Calculated properties

Pd$_{3}$Pb (Pm$\bar{3}$m, no. 221)
functional: B3LYP
E$_{form}$: -0.40 eV atom⁻¹
measured: formation enthalpy -118 kJ/mol (give or take 0.032, by direct synthesis calorimetry)

IrSn$_{2}$ (Fm$\bar{3}$m, no. 225)
functional: RPBE
E$_{form}$: -0.24 eV atom⁻¹

monoclinic cadmium metasilicate
functional: HSE
E$_{form}$: -2.23 eV atom⁻¹
measured: formation enthalpy -2.465 eV/atom (monoclinic, 298 K)

AlB2-type magnesium diboride
functional: rVV10
E$_{form}$: -0.11 eV atom⁻¹
measured: formation enthalpy -13.3 kcal/mol (298 K)

α-quartz germania (P3$_{1}$21, no. 152)
functional: revTPSS
E$_{form}$: -1.60 eV atom⁻¹
measured: formation enthalpy -132.3 kcal/mol (hexagonal, α-quartz type, 298 K)

UO (Fm-3m)
functional: vdW-DF2
E$_{form}$: -2.72 eV atom⁻¹

skutterudite CeFe4P12
functional: B3LYP
E$_{form}$: -0.35 eV atom⁻¹

orthorhombic chromium arsenide
functional: vdW-DF-cx
E$_{form}$: -0.21 eV atom⁻¹

K$_{3}$SmGa$_{3}$B$_{12}$S$_{12}$I (P6$_{3}$22, no. 182)
functional: SCAN
E$_{form}$: -0.93 eV atom⁻¹

alpha-GeSe (Pnma)
functional: revTPSS
E$_{form}$: -0.26 eV atom⁻¹
measured: formation enthalpy -50.3 kJ/mol, or -0.26066 eV/atom (298.15 K)

FeI$_{2}$ (iron(II) iodide) (P$\bar{3}$m1, no. 164)
functional: r²SCAN
E$_{form}$: -0.33 eV atom⁻¹
measured: formation enthalpy -27 kcal/mol (298 K)

Zn2P2S6 (C2/m)
functional: revPBE
remark: it relaxed far from the starting structure
E$_{form}$: -0.38 eV atom⁻¹

Ca$_{2}$CuO$_{3}$ (dicalcium cuprate) (Immm, no. 71)
functional: B3LYP
E$_{form}$: -2.41 eV atom⁻¹

Tl$_{2}$Hg$_{3}$S$_{4}$ (C2/c, no. 15)
functional: r²SCAN+D3
E$_{form}$: -0.32 eV atom⁻¹

zinc-blende silicon carbide
functional: HSE06+D3
E$_{form}$: -0.35 eV atom⁻¹
measured: formation enthalpy -65.3 kJ/mol (β, cubic, 298 K)

BaSn$_{5}$ (P6/mmm, no. 191)
functional: HSEsol
E$_{form}$: -0.31 eV atom⁻¹

chromium germanium carbide MAX phase
functional: vdW-DF2
E$_{form}$: 0.11 eV atom⁻¹

YNiAl$_{2}$ (Cmcm, no. 63)
functional: PET-OMATPES (a learned potential that was trained on r²SCAN), at its own relaxed structure and not DFT's
E$_{form}$: -0.68 eV atom⁻¹

La4Ni3O10 (Cmce)
functional: rVV10
E$_{form}$: -2.57 eV atom⁻¹

sinoite (disilicon dinitride oxide)
functional: rVV10
E$_{form}$: -1.65 eV atom⁻¹
measured: formation enthalpy -1.84 eV/atom (sinoite, 298.15 K)

inverse spinel cobalt gallate (Imma, no. 74)
functional: vdW-DF2
E$_{form}$: -1.67 eV atom⁻¹

A15 Nb$_{3}$Au
functional: SCAN
E$_{form}$: -0.25 eV atom⁻¹

orthorhombic perovskite strontium plumbate
functional: r²SCAN+rVV10
E$_{form}$: -2.00 eV atom⁻¹
measured: formation enthalpy -949.4 kJ/mol, or -1.968 eV/atom (powder, 298.15 K, isoperibol solution calorimetry in 6M HCl)

CaTiSiO5 (C2/c)
functional: vdW-DF2
E$_{form}$: -3.33 eV atom⁻¹
measured: CaTiSiO5 (sphene): formation enthalpy -2603.3 kJ/mol (298 K)

CsTmCdTe$_{3}$ (Cmcm, no. 63)
functional: HSE06+D3
E$_{form}$: -1.25 eV atom⁻¹

L12 ScAl3 (Pm-3m)
functional: rev-vdW-DF2
E$_{form}$: -0.48 eV atom⁻¹
measured: formation enthalpy -174 kJ/mol (L12 ordered cubic, 300 K)

orthorhombic dicalcium germanide
functional: vdW-DF-cx
E$_{form}$: -0.68 eV atom⁻¹

LiH (Fm-3m)
functional: r²SCAN0
E$_{form}$: -0.50 eV atom⁻¹
measured: formation enthalpy -90.54 kJ/mol (powder, 298.15 K, National Bureau of Standards evaluation of thermochemical measurements)

RbAuI$_{3}$ (C2/m, no. 12)
functional: r²SCAN0
E$_{form}$: -0.84 eV atom⁻¹

C1b MnPtSn
functional: rev-vdW-DF2
E$_{form}$: -0.28 eV atom⁻¹

NaMgF3 (Pnma)
functional: MS2
E$_{form}$: -3.23 eV atom⁻¹
measured: formation enthalpy -1702 kJ/mol (powder, 298 K, precipitation calorimetry)

L21 Co$_{2}$TiSi
functional: vdW-DF2
E$_{form}$: -0.48 eV atom⁻¹
measured: formation enthalpy -245 kJ/mol (give or take 0.018, at 298 K, by direct synthesis calorimetry)